{"compound": "CaTaNb2O6", "space_group": "Amm2", "system": "-1.5% biaxial strain in the (100) plane", "method": "PBE", "calculated band gap [eV]": 0.00}
{"compound": "Mg₂SnGeO₆", "space_group": "R3", "system": "under uniaxial strain of -1% in the [11-20] direction", "method": "revPBE+D3", "calculated band gap [eV]": 3.06}
{"compound": "carbon", "system": "two-dimensional crystal, -2% in-plane uniaxial strain perpendicular to the shortest lattice vector", "method": "HSE06", "calculated band gap [eV]": 0.00}
{"compound": "NiAl₇", "space_group": "C2/m", "system": "under biaxial strain of -2.25% in the (001) plane", "method": "PBEsol", "calculated band gap [eV]": 0.00}
{"compound": "tungsten disulfide", "space_group": "P6₃/mmc", "system": "under uniaxial strain of +3% in the [1-100] direction", "experiment": "unstrained WS2 (2H, P63/mmc): band gap 1.35 eV", "method": "GW (G0W0 from PBE)", "calculated band gap [eV]": 1.24}
{"compound": "SnGeTe₂", "space_group": "R-3m", "system": "under uniaxial strain of +2% in the [11-20] direction", "method": "LDA", "remark": "doubtful: so small a gap may close between the k-points", "calculated band gap [eV]": 0.02}
{"compound": "ScAlN₂", "space_group": "R-3m", "method": "PW91", "calculated band gap [eV]": 0.83}
{"compound": "Na₂LiS₃", "space_group": "Amm2", "system": "under biaxial strain of -2% in the (001) plane", "method": "HSE06", "calculated band gap [eV]": 1.53}
{"compound": "cubic perovskite lead metastannate", "space_group": "Pm-3m", "experiment": "PbSnO3 (Fd-3m): band gap 2.8 eV (powder, UV-vis diffuse reflectance)", "method": "PW91", "calculated band gap [eV]": 1.53}
{"compound": "GeSiO₄", "space_group": "P2₁", "system": "under uniaxial strain of +1.5% in the [100] direction", "method": "r²SCAN", "calculated band gap [eV]": 5.17}
{"compound": "ZrTiWN₃", "space_group": "P3m1", "method": "rSCAN", "calculated band gap [eV]": 0.00}
{"compound": "bismuth oxyselenide", "space_group": "I4/mmm", "method": "PBE", "calculated band gap [eV]": 0.40}
{"compound": "LaLuSc2O6", "space_group": "I-42m", "method": "HSE06", "calculated band gap [eV]": 4.88}
{"compound": "BaBrI", "space_group": "F-43m", "system": "at p = 4 GPa", "experiment": "BaBrI (Pnma) at ambient pressure: optical gap 5.3 eV (78 K)", "method": "HSE06", "calculated band gap [eV]": 5.13}
{"compound": "GaTaS₂Se₂", "space_group": "Pm", "method": "HSEsol", "calculated band gap [eV]": 0.48}
{"compound": "molybdenum sulfide selenide", "space_group": "P-3m1", "system": "ε_biax = +1.6% in the (0001) plane, all other strains zero", "experiment": "MoSeS (P3m1): band gap 1.96 eV (film, 1 layer, 13 K, scanning tunnelling spectroscopy)", "method": "HSE06@PBE", "calculated band gap [eV]": 0.75}
{"compound": "silica", "space_group": "P3₁21", "system": "at p = 9 GPa", "experiment": "SiO2 (quartz, P3121) at ambient pressure: band gap 9.0 eV (approximate)", "method": "PBE+D3(BJ)", "calculated band gap [eV]": 6.25}
{"compound": "InAlO₃", "space_group": "C2/m", "system": "using the GaAlO₃ cell parameters", "method": "WC", "calculated band gap [eV]": 3.25}
{"compound": "Ge2BiSb3Te8", "space_group": "Pm", "system": "+1.5% biaxial strain in the (001) plane", "method": "HSE06@PBE", "remark": "doubtful: the k-points may have missed a band edge, or a crossing of bands", "calculated band gap [eV]": 0.41}
{"compound": "Pb₂ZrSnO₆", "space_group": "P4mm", "system": "ordered P4mm structure with 67% unlike-atom pairs", "method": "r²SCAN", "calculated band gap [eV]": 2.83}
{"compound": "BAlPSb", "space_group": "P3m1", "method": "HSE06", "calculated band gap [eV]": 0.00}
{"compound": "ScYN₂", "space_group": "R-3m", "method": "r²SCAN", "calculated band gap [eV]": 0.41}
{"compound": "Pb₂HfSnO₆", "space_group": "I4mm", "method": "HSE06", "calculated band gap [eV]": 3.51}
{"compound": "SbTaO₄", "space_group": "Cmmm", "experiment": "SbTaO4 (Pna21): band gap 3.7 eV (powder, diffuse reflectance)", "method": "PBE", "calculated band gap [eV]": 0.93}